DFT (PBEsol) run on V4AlC2P (P-6m2), B substituting for C, 1 in 8 finished: density of states within about 0.4 eV of the Fermi level = 0.474 states/eV per atom
v2-sregTM run on PuO2 (Fm-3m), neutral Li_i, 24-site supercell (remark: doubtful) finished: density of states within about 0.4 eV of the Fermi level = 0.690 states/eV per atom, spin polarisation near the Fermi level = 100 %
r2SCAN meta-GGA run on TiMn3Ir2Al2 (P-4m2), W_Ti, 1 out of 4 (remark: doubtful) finished: density of states within about 0.4 eV of the Fermi level = 0.705 states/eV per atom, spin polarisation near the Fermi level = -42.07 %, net spin moment of the cell = 37.03 μB, largest spin moment on one atom = 3.463 μB
optB86b-vdW run on Zr3Ti3GeSi2 (P31m), neutral Ti vacancy, 27-atom cell finished: density of states within about 0.4 eV of the Fermi level = 0.899 states/eV per atom
HSE06 hybrid DFT run on Ti2Ni3CuAl2 (P3m1) finished: density of states within about 0.4 eV of the Fermi level = 0.376 states/eV per atom
HSE06 hybrid DFT run on Cu3Au-type TiPt3, In_Ti, 1 out of 8 finished: density of states within about 0.4 eV of the Fermi level = 0.224 states/eV per atom
vdW-DF3-opt1 run on TiRu3P2 (Pmc2_1), neutral Ru_P (next to 8 Ru and 1 Ti), 24-site supercell finished: density of states within about 0.4 eV of the Fermi level = 0.559 states/eV per atom
r2SCAN+SOC run on NiAs-type NbS (P63/mmc), N substituting for S, 1 in 18 finished: density of states within about 0.4 eV of the Fermi level = 0.604 states/eV per atom
optB88-vdW run on Ti5Se8 (C2/m) finished: density of states within about 0.4 eV of the Fermi level = 0.717 states/eV per atom
MS0 run on Pd4Ag (R-3m) finished: density of states within about 0.4 eV of the Fermi level = 1.324 states/eV per atom
rVV10 run on hexagonal GaTe (P63/mmc), Cl substituting for Ga, 1 in 16 finished: density of states within about 0.4 eV of the Fermi level = 0.202 states/eV per atom
HSE06 hybrid DFT run on CaY2Cu6 (P6/mmm) finished: density of states within about 0.4 eV of the Fermi level = 0.483 states/eV per atom
r2SCAN meta-GGA run on NbSnPt2S8 (C2/m), neutral V_S (site 3 of 4), 24-site supercell finished: density of states within about 0.4 eV of the Fermi level = 0.308 states/eV per atom
DFT (PBEsol) run on Sr2PtPd3Ga4 (P-4m2), neutral V_Ga (site 3 of 3), 30-site supercell finished: density of states within about 0.4 eV of the Fermi level = 0.466 states/eV per atom
HISS run on LaCoC2 (Amm2), Ru_Co, 1 out of 8 finished: density of states within about 0.4 eV of the Fermi level = 0.138 states/eV per atom
LDA (VWN) run on gupeiite (Fe3Si) finished: density of states within about 0.4 eV of the Fermi level = 1.004 states/eV per atom, spin polarisation near the Fermi level = 25.23 %, largest spin moment on one atom = 2.403 μB [measured: ordered moment = 1.2 μB (for Fe)]
DFT (PBEsol) run on HfTiAsP (P-6m2), Si_As (next to 6 Hf), with 12.5% silicon finished: density of states within about 0.4 eV of the Fermi level = 0.360 states/eV per atom
r2SCAN+SOC run on GaGeSb (P-3m1), Si_Ge, 1 out of 8 finished: density of states within about 0.4 eV of the Fermi level = 0.067 states/eV per atom
HLE17 run on CuAu-type NbIr, bismuth atom occupying an iridium lattice site, 1 in 16 finished: density of states within about 0.4 eV of the Fermi level = 0.810 states/eV per atom
optPBE-vdW run on Co7Cu3 (Amm2) finished: density of states within about 0.4 eV of the Fermi level = 0.985 states/eV per atom, spin polarisation near the Fermi level = -61.24 %, largest spin moment on one atom = 1.594 μB
BLYP run on BaPd2P4 (I4/mmm), S substituting for P, 1 in 16 finished: density of states within about 0.4 eV of the Fermi level = 0.272 states/eV per atom
r2SCAN meta-GGA run on MgLa2Zn3Al4 (P-4m2), neutral Al vacancy (site 3 of 3), 30-atom cell finished: density of states within about 0.4 eV of the Fermi level = 0.396 states/eV per atom
HSE06 hybrid DFT run on K2BaTa3O9 (P-3m1), Nb substituting for Ta (site 2 of 2), 1 in 6 finished: density of states within about 0.4 eV of the Fermi level = 0.128 states/eV per atom
HSE06 hybrid DFT run on NiAgCu2In8 (C222), Cd_Cu (next to 8 In and 2 Ni), 1 out of 6 finished: density of states within about 0.4 eV of the Fermi level = 0.324 states/eV per atom
DFT (PBEsol) run on Sr2Ag3In6 (P31m), neutral V_In (10-fold site), 33-site supercell finished: density of states within about 0.4 eV of the Fermi level = 0.463 states/eV per atom
BEEF-vdW run on RuNi2Al3 (P-3m1), Si_Al (next to 6 Ni and 2 Ru), 1 out of 18 finished: density of states within about 0.4 eV of the Fermi level = 0.535 states/eV per atom
DFT (PBEsol) run on Hf2ZrNbN4 (R-3m) (remark: doubtful) finished: density of states within about 0.4 eV of the Fermi level = 0.351 states/eV per atom
r2SCAN meta-GGA run on Ag3Cu5 (P4mm), Ni_Ag (site 2 of 3), 1 out of 12 finished: density of states within about 0.4 eV of the Fermi level = 0.305 states/eV per atom
TM run on MgHf2Pd9 (P4/mmm), Zn_Pd (site 2 of 4), 1 out of 18 finished: density of states within about 0.4 eV of the Fermi level = 0.310 states/eV per atom
optB88-vdW run on Sr2Ni4SnSb3 (P-4m2), neutral Ni-on-Sb antisite (4-fold site), 30-atom cell finished: density of states within about 0.4 eV of the Fermi level = 0.690 states/eV per atom
DFT (PBEsol) run on BaRh3Ge2 (P6/mmm) finished: density of states within about 0.4 eV of the Fermi level = 0.360 states/eV per atom
r2SCAN+D3(BJ) run on Hf2TiS2Se4 (P-3m1), neutral V_S, 36-site supercell (remark: doubtful: the average over energy may be far from the value at the Fermi level itself, and can even change the other way) finished: density of states within about 0.4 eV of the Fermi level = 0.300 states/eV per atom